Simulation summary

Crystal & Space group & System & Theory & Remark & Result & lab value \\
\hline
ScInTe2 & P6_3/mmc & - & PBEsol & - & ΔE_f -0.84 eV/atom & - \\
V2Ni2PtPd & Pmm2 & biaxially strained by -0.5% in the (100) plane & WC & - & mean density of states in a window of roughly ±0.2 eV centred on E_F 0.838 states/eV per atom; elastic strain energy 0.829 meV per atom; average in-plane stress (σ_xx + σ_yy)/2 (tensile > 0) -2.166 GPa & - \\
CsKPdH2 & I4mm & - & LDA & - & ΔE_f -0.30 eV/atom & - \\
SiP (silicon monophosphide) & C2/m & [010] axis strained by +3%, remaining dimensions unchanged & PET-MAD-S 1.6+D3(BJ) (machine-learned potential) & - & elastic strain energy 9.028 meV per atom; σ (uniaxial, tension positive) 4.596 GPa & - \\
Al4N3P & P3m1 & - & HSE06 & - & K_0 160 GPa & - \\
Ag2MnPbTe4 & I-42m & on the lattice of Ag2HgPbTe4 & HSE06 & - & mean density of states in a window of roughly ±0.2 eV centred on E_F 0.058 states/eV per atom; spin polarization near the Fermi level 29.19 %; largest atomic spin magnetic moment 4.656 μB & - \\
Ag2CuSbTe4 & I-42m & +2% uniaxial strain along [100] & r2SCAN & - & frequency of the lowest Γ-point optical mode (negative values denote imaginary frequencies) 36.99 cm⁻¹ & - \\
Y3ScPt4 & P4/mmm & - & r2SCAN & - & calculated VBM–CBM gap 0.00 eV & - \\
LiF3 & R-3m & - & r2SCAN & doubtful: it relaxed to a cell whose proportions differ from the given one's by over 8% & ΔE_f -1.36 eV/atom & - \\
SrCaPtAu & F-43m & - & LAK & - & ΔE_f -0.93 eV/atom & - \\
NiCu3Al2 & Cmmm & - & r²SCAN+rVV10 & - & V/N 12.0 A^3/atom & - \\
Sr2RuGa & R3m & - & GAM & - & ΔE_f 0.10 eV/atom & - \\
AuCu2AsTe4 & I-42m & lattice parameters set to AgCu2AsTe4 values & HSE06 & - & calculated VBM–CBM gap 0.00 eV & - \\
HfMoWC2 & R3m & - & PBEsol & - & C33 427.5 GPa; C44 131.1 GPa; direction-averaged Drude plasma frequency 4.789 eV; Drude ħω_p (ab-plane component) 4.691 eV; unscreened plasma frequency along c 4.979 eV; bulk resistivity × MFP, directional mean 9.170 10⁻¹⁶ Ω m² & - \\
SrRu2GeAs & I4mm & - & PET-OMat-S (machine-learned potential) & - & C44 49.71 GPa; Poisson's ratio (Hill) 0.209; longitudinal wave speed c_L in a polycrystal 4.492 km/s; transverse acoustic velocity v_T in polycrystalline form 2.726 km/s; Debye temperature from elastic constants 332.0 K & - \\
Mg2ScIn & P4/mmm & - & PET-OMAD-S (machine-learned potential) & - & C44 45.40 GPa; Poisson's ratio (Hill) 0.311 & - \\
ordered In0.6Al0.4P & I-4m2 & - & mBEEF & - & hole eff. mass (directional harmonic avg.) 0.290 m₀ & - \\
BeCuAgSnTe4 & I-4 & - & MACE-MPA-0 (machine-learned potential) & - & V/N 29.3 A^3/atom & - \\
Sc2N & P6_3mc & +3.6% (11-20) biaxial strain, out-of-plane dimension fixed & r2SCAN & - & mean density of states in a window of roughly ±0.2 eV centred on E_F 0.788 states/eV per atom; elastic strain energy 30.47 meV per atom; average in-plane stress (σ_xx + σ_yy)/2 (tensile > 0) 7.691 GPa & - \\
Ga2TeSe & R3m & +1.5% biaxial strain in the (0001) plane & optB88-vdW & - & V/N 29.2 A^3/atom & - \\
Co2Ni4In2BC & I4/mmm & lattice parameters set to Ir2Ni4In2BC values & SOGGA11 & - & mean density of states in a window of roughly ±0.2 eV centred on E_F 0.694 states/eV per atom; spin polarization near the Fermi level -14.05 %; largest atomic spin magnetic moment 0.874 μB & - \\
FrK2F3 & P-3m1 & uniaxial strain ε = +2.4% along [0001] & LAK & - & calculated minimum direct band gap 5.902 eV & - \\
Cs2Sn2Br3Cl2I & Amm2 & - & HSE06 & - & hole eff. mass (directional harmonic avg.) 0.145 m₀ & - \\
Hg2GeSiAs4 & I-4 & - & PBEsol+D3 & - & ΔE_f 0.01 eV/atom & - \\
WC-type vanadium(III) nitride & - & - & PBEsol & - & Debye temperature from elastic constants 1067 K & VN (Fm-3m): Debye temperature = 420 K (calorimetric) \\
MgY2O4 & Imma & - & HSE06 & - & K_0 134 GPa & - \\
MgBeGe2P4 & I-4 & lattice parameters set to MgBeSn2P4 values & r2SCAN & - & calculated VBM–CBM gap 1.19 eV & - \\
Mg2HgO3 & P4_2/mmc & - & LAK & - & electron effective mass 0.28 m₀ & - \\
Hf2NbSb & P4/mmm & - & PBEsol+DMFT & - & largest local d moment surviving at long times in the paramagnet 0.081 μB; largest unscreened (instantaneous) d-shell local moment 1.701 μB; quasiparticle mass enhancement factor m*/m_b 1.051 & - \\
CaBi2S2O2 & Cm & - & r²SCAN+D4 & - & calculated VBM–CBM gap 1.24 eV & - \\
Mn3Si (trimanganese silicide) & Fm-3m & - & PBEsol & doubtful & mean density of states in a window of roughly ±0.2 eV centred on E_F 0.989 states/eV per atom; Fermi-surface average of v_F 1.825 10⁵ m/s; spin polarization near the Fermi level 72.38 %; largest atomic spin magnetic moment 2.208 μB & ordered moment = 0.19 μB (single crystal, for Mn, single-crystal neutron diffraction) \\
MoCo & Pmma & - & HSE06 & - & frequency of the lowest Γ-point optical mode (negative values denote imaginary frequencies) 47.54 cm⁻¹ & - \\